Computed values

With PBE, we obtain for rutile (TiO2) (biaxially strained by -3% in the (100) plane) an energy relative to the unstrained cell of 19.22 meV/atom and a mean in-plane stress, positive in tension of -9.664 GPa.

Calculations on W5Mo2N7 (P-6m2) (pressure: 2 GPa) with PBEsol yield a volume of 10.0 Å³ per atom.

Calculations on TaW3Mo3 (Cm) (biaxially strained by +0.5% in the (001) plane) with LDA yield a density of states within about 0.2 eV of the Fermi level of 0.458 states/eV per atom.

Calculations on Ti4AgCu3 (Amm2) (biaxially strained by +2% in the (001) plane) with PET-MAD-S 1.6 (machine-learned potential) yield an energy relative to the unstrained cell of 5.677 meV/atom and a mean in-plane stress, positive in tension of 3.087 GPa.

Calculations on WTa3O8 (Pmmm) (+1.6% [100] uniaxial strain, lateral dimensions fixed) with PBE yield a density of states within about 0.4 eV of the Fermi level of 0.463 states/eV per atom, an energy relative to the unstrained cell of 3.400 meV/atom and a uniaxial stress, positive in tension of 5.872 GPa.

With GFN1-xTB (tight binding), we obtain for AlB3N4 (Amm2) (at 1.5 GPa) (remark: doubtful: it relaxed to a cell whose proportions differ from the given one's by over 8%) a hole mass (harmonic mean over directions) of 1.408 m_e.

With PET-OMat-S (machine-learned potential), we obtain for CoFe (R-3m) a volume of 11.3 Å³ per atom. Experiment gives CoFe (Pm-3m) a volume of 11.66 Å³/atom (diffraction).

Calculations on GaAlNAs (P3m1) (strained +3% in shear between [0001] and [1-100]) with PBE yield a mean distance to the nearest neighbour of 2.075 Å, a shortest distance from As to its first shell of neighbours of 2.365 Å and a longest distance from As to its first shell of neighbours of 2.475 Å.